Computed values

1. ordered GaAs<sub>0.75</sub>P<sub>0.25</sub> in P-43m, #215: HSE06 hybrid DFT calculated min. direct gap 1.716 eV [expt.: GaAs0.75P0.25 (alloy, F-43m): band gap 1.72 eV (film, photoluminescence)]
2. Al<sub>4</sub>PAs<sub>2</sub>Sb in Pmm2, #25, ε_[001] = -0.5%, uniaxial: PW91 calculated min. direct gap 0.979 eV
3. SrMgBr<sub>4</sub> in R-3m, #166: DFT-LDA calculated min. direct gap 2.872 eV
4. MnPS<sub>3</sub> in C2/m, #12, +5.4% shear, axes [010] and [100]: DFT-LDA calculated min. direct gap 0.860 eV [expt.: unstrained MnPS3 (C2/m): band gap 3.0 eV]